Computed values

1T-palladium diselenide (P-3m1), uniaxial strain ∥ [1-100]: +2% by DFT (PBEsol) => DOS near EF (about ±0.2 eV) 0.409 states/eV per atom, average electron speed at the Fermi level 5.727 10⁵ m/s, strain energy 1.926 meV per atom, axial stress under uniaxial loading (tensile positive) 1.887 GPa
TaRh intermetallic (P4/mmm) by LDA (VWN) => DOS near EF (about ±0.2 eV) 0.731 states/eV per atom, average electron speed at the Fermi level 6.436 10⁵ m/s
Ti4N (titanium nitride) (Cmce), in the unit cell of Zr4N by DFT (PBEsol) => DOS near EF (about ±0.2 eV) 0.877 states/eV per atom
CrAs2Se6 (R3), +2.4% isotropic strain within the (0001) plane by r²SCAN+rVV10 => DOS near EF (about ±0.2 eV) 0.552 states/eV per atom, spin polarization near EF 81.80 %, highest spin moment of any atom 2.912 Bohr magnetons, strain energy 5.675 meV per atom, ⟨σ∥⟩ (tension positive) 1.522 GPa
Mn3Si (Fm-3m), +1% uniaxial strain along [111] by DFT (PBEsol) (remark: doubtful) => DOS near EF (about ±0.2 eV) 0.969 states/eV per atom, average electron speed at the Fermi level 1.795 10⁵ m/s, spin polarization near EF 74.96 %, highest spin moment of any atom 2.269 Bohr magnetons, MAE (positive for easy axis) -0.003 meV per atom, volumetric magnetocrystalline anisotropy Kmc (positive for easy axis, negative for easy plane) -0.049 MJ/m³ [observed: unstrained Mn3Si (Fm-3m): ordered moment 1.72 μB (single crystal, for Mn, single-crystal neutron diffraction)]
TiSi2-type titanium digermanide, +0.5% isotropic strain within the (010) plane by mBEEF => DOS near EF (about ±0.2 eV) 0.352 states/eV per atom
RuCo7 intermetallic (Pmmm) by r2SCAN meta-GGA => DOS near EF (about ±0.2 eV) 0.700 states/eV per atom, spin polarization near EF -44.98 %, highest spin moment of any atom 1.978 Bohr magnetons
Ag7Al intermetallic (Fmmm) by TPSS => DOS near EF (about ±0.2 eV) 0.284 states/eV per atom